Calculated properties

With SevenNet-0 (machine-learned potential), we obtain for KScBi$_2$O$_6$ (potassium scandium bismuth oxide) (R3, rhombohedral) an isotropic shear modulus μ (Hill approximation) of 36.69 GPa, a Young's modulus E in the Hill approximation of 96.47 GPa, a second-order elastic constant C$_{11}$ of 153.3 GPa, a second-order elastic constant C$_{12}$ of 77.56 GPa, a second-order elastic constant C$_{13}$ of 57.14 GPa and a second-order elastic constant C$_{33}$ of 109.7 GPa.
With PBEsol, we obtain for Ti3V2N4 (C2/m) (at 4 GPa) an average volume per atom of 10 Å³/atom.
Calculations on As$_2$O$_6$Ra (P-31m, trigonal) (uniaxially strained by +2.4% along [1-100], zero transverse strain) with PBEsol yield an electron effective mass m* of 0.40 mₑ.
With HSE06, we obtain for LiHfRhGe (F-43m) a calculated energy band gap of 2.1 eV.
With r2SCAN, we obtain for PtNi$_3$Ge$_2$ (platinum nickel germanide) (P3m1, trigonal) a DOS near E$_F$ (about ±0.4 eV) of 0.494 states/eV per atom.
With WC, we obtain for Zn2LaBiO6 (R-3) (remark: doubtful: it includes the strain energy of another functional's geometry) a formation energy from the elements of -1.7 eV atom⁻¹.
Calculations on ZrTa$_2$Mo$_2$C$_5$ (zirconium tantalum molybdenum carbide) (C2/m, monoclinic) with r2SCAN yield a unit cell dimension a of 10.52 angstrom, a lattice parameter b of 3.157 angstrom, a unit-cell parameter c of 7.858 angstrom, a calculated density of 10.33 g/cm3, a mean nearest-neighbour (NN) spacing of 2.154 angstrom and a lattice parameter β (conventional cell) of 119.7 deg.
Calculations on C$_6$H$_{18}$Si$_2$Po (C2/c, monoclinic) with PBE0 yield a calculated smallest valence-to-conduction band gap at the same k-point of 5.204 eV.
With HSE06, we obtain for Br$_6$CaRbSb (P-31m, trigonal) an average volume per atom of 40 Å³/atom.
Calculations on Cs$_2$PdF$_6$ (cesium palladium fluoride) (Fm-3m, cubic) with HSE06 yield a calculated density of 4.242 g/cm3, a mean nearest-neighbour (NN) spacing of 2.207 angstrom, a unit cell dimension a of 9.131 angstrom and an average of the 12 shortest interatomic distances from the Cs site of 3.250 angstrom. Experimentally, it has a = 9 Å (diffraction).
With r2SCAN, we obtain for Fe6InGaB (P-6) (no spin) a DOS near E$_F$ (about ±0.2 eV) of 1.798 states/eV per atom and a ΔE relative to the FM-initialized calculation of 961.2 meV per Fe atom.
With PBEsol+DMFT, we obtain for SSe$_7$Sn$_3$Ti (P3m1, trigonal) a largest lasting magnetic moment of any d shell in the paramagnetic regime of 0.000 μB and a max. instantaneous d moment of 1.438 μB.
Calculations on B$_4$CCl$_6$O (R3m, rhombohedral) (+3% shear, axes [0001] and [11-20]) with rVV10 (remark: doubtful: the result may have an error that comes from the set-up or the analysis) yield a harmonic mean of the directional hole effective masses of 6.064 mₑ.
Calculations on the Ag-Pb compound Ag$_8$Pb (I4/mmm, tetragonal) with PET-MAD-S 1.6 (machine-learned potential) yield a bulk modulus of 76 GPa.
Calculations on cubic perovskite CsCdF3 (Pm-3m) with PBEsol yield an average volume per atom of 18 Å³/atom.
With PBEsol, we obtain for the Mn-Fe-Pd-Ni compound MnFePdNi (Pmmm, orthorhombic) (under 3 GPa pressure) an average volume per atom of 12 Å³/atom.